| Compound | Space group | Theory | V/N [Å³/atom] | measured |
|---|---|---|---|---|
| LaOCl | P4/nmm | DFT (PBEsol) | 19 | volume 19.47 Å³/atom (293 K, diffraction) |